Calculations on TmAg2B2C (I4/mmm) (on the lattice of TmNi2B2C) with PBE yield a near-Fermi-level density of states (DOS, window half-width ≈ 0.2 eV) of 1.257 states/eV per atom, an electron spin polarization in an energy window around E_F of -78.41 % and a largest local magnetic moment (spin contribution) of 1.357 Bohr magnetons.
Calculations on TiPdSi2 (Pmn2_1) (-0.5% uniaxial strain along [001]) with PBEsol yield a computed bandgap of 0.00 eV.
With PW91, we obtain for HfTa3Si4 (Pmma) (at 3 GPa) a near-Fermi-level density of states (DOS, window half-width ≈ 0.4 eV) of 0.391 states/eV per atom.
With CHGNet 0.3.0 (machine-learned potential), we obtain for Bi (P4/nmm) (remark: doubtful) a volume of 35.3 Å3/atom. As measured, Bi (R-3m) has a volume of 34.99 Å³/atom (4 K, diffraction).
Calculations on Cu3Se2 (Cmm2) (-1.2% biaxial strain in the (001) plane) with PBE (remark: doubtful: it relaxed to a cell whose proportions differ from the given one's by over 8%) yield a near-Fermi-level density of states (DOS, window half-width ≈ 0.2 eV) of 0.843 states/eV per atom, an elastic strain energy of 1.151 meV atom⁻¹ and a mean biaxial stress (tension positive) of -0.806 GPa.
With PBE+U, we obtain for EuMnIn4 (Pmma) a volume of 25.0 Å3/atom.
With PBE, we obtain for ordered AlSb0.6As0.4 (I-4m2) a computed bandgap of 1.06 eV.
Calculations on ordered Cd0.5Hg0.5S (P-4m2) with PET-OMat-S (machine-learned potential) yield a volume of 26.6 Å3/atom.
With LDA, we obtain for ordered Ge0.75Si0.25 (P-6m2) (+1% uniaxial strain along [0001]) an elastic strain energy of 1.105 meV atom⁻¹ and an axial stress under uniaxial loading (tensile positive) of 1.642 GPa.
Calculations on Fe5Co3 (Im-3m) (+1.5% biaxial strain in the (111) plane) with CHGNet 0.3.0 (machine-learned potential) yield a volume of 11.7 Å3/atom.
Calculations on hexagonal BaVSe3 (P63/mmc) (-1.5% biaxial strain in the (0001) plane) with PBE yield an a-axis lattice constant of 6.911 Å, a lattice parameter c of 6.064 Å, a density ρ of 5.630 g/cm^3, an average nearest-neighbour interatomic distance of 2.708 Å, a minimum first-shell distance around Ba of 3.455 Å and a maximum first-shell bond length around barium of 3.619 Å. Experimentally, unstrained BaVSe3 (P63/mmc) has a = 6.999, c = 5.862 Å (295 K).
Calculations on Na2FeO4 (Cmcm) (-1.6% biaxial strain in the (001) plane) with PBE yield a volume of 13.9 Å3/atom.
Calculations on Sb2FeAlO6 (C2/m) with HSE06 (remark: doubtful) yield a largest local magnetic moment (spin contribution) of 1.877 Bohr magnetons.
With LDA, we obtain for Zn5S3Se2 (R3m) (-1.2% uniaxial strain along [1-100]) an a-axis lattice constant of 3.795 Å, a lattice parameter c of 47.11 Å, a density ρ of 4.883 g/cm^3, an average nearest-neighbour interatomic distance of 2.324 Å, a minimum first-shell distance around Se of 2.373 Å and a maximum first-shell bond length around selenium of 2.413 Å.
Calculations on a sheet of Bi2Te3 (+1% uniaxial strain along a shortest lattice vector) with PBEsol yield an electron effective mass of 0.09 m_0.
With MACE-MPA-0 (machine-learned potential), we obtain for ordered TiNiGe0.5Si1.5 (Pm) (-2% uniaxial strain along [100]) a volume of 13.9 Å3/atom.